First-principles data

When TmNi2B2C (space group I4/mmm) is calculated with MS2, the volume per atom is 10.4 Å³/atom.
We ran BLYP on monoclinic Rb2Zn3(SeO3)4 (space group #14) and found that its lattice parameter a is 14.563 Å, its b lattice parameter is 7.471 Å, its unit-cell edge length c is 15.506 Å and its ∠(a, c) is 94.94 degrees.
As measured, ZnCr2O4 (Fd-3m) has a formation enthalpy of -2.2921 eV/atom (298 K). When ZnCr2O4 (space group Fd-3m) is calculated with revPBE, the E_f is -1.75 eV per atom.
Experiment gives MgCr2O4 (Fd-3m) a band gap of 3.47 eV (nanostructure, UV-vis absorbance). When magnesiochromite (MgCr2O4) is calculated with HSE06+D3, the calculated electronic band gap is 4.79 eV.
Measurements on CaGeO3 (Pnma) find a bulk modulus of 194 GPa (orthorhombic perovskite, single crystal, high-pressure single-crystal X-ray diffraction). When CaGeO3 perovskite (space group #62) is calculated with vdW-DF3-opt2, the bulk elastic modulus is 177 GPa.
When zircon-type LuVO4 (space group #141) is calculated with HSE06+D3, the E_f is -3.09 eV per atom.
Experimentally, AlSb (F-43m) has a C44 of 41.6 GPa (300 K). We ran GGA-PBE on AlSb (space group F-43m) and found that its single-crystal elastic constant C33 is 76.7 GPa, its single-crystal elastic constant C44 is 36.8 GPa and its single-crystal elastic constant C66 is 36.8 GPa.
As measured, TbMnO3 (Pnma) has a static permittivity of 17.66 (single crystal, along b, 300 K, infrared reflectivity). We ran PBE+U on perovskite TbMnO3 and found that its total (electronic + ionic) dielectric constant is 19.7.
We ran GGA-PBE on 211 MAX phase V2AlC (remark: without LO-TO splitting) and found that its maximum zone-center phonon frequency (no LO-TO splitting) is 696 1/cm.
Measurements on CsTa3O6(SeO3)2 (P-3m1) find a volume of 15.47 Å³/atom (293 K, diffraction). We ran r²SCAN+rVV10 on trigonal CsTa3O6(SeO3)2 (space group #164) and found that its volume per atom is 15.3 Å³/atom.
In experiments on Li2Pt3B (P4332), the volume is 12.84 Å³/atom (diffraction). We ran rVV10 on cubic Li2Pt3B (space group #212) and found that its volume per atom is 13.7 Å³/atom.
Experimentally, YGa2 (P6/mmm) has a = 4.197, c = 4.094 Å (polycrystal, powder X-ray diffraction). When hexagonal YGa2 (space group #191) is calculated with RPBE, the lattice parameter a is 4.258 Å and the unit-cell edge length c is 4.159 Å.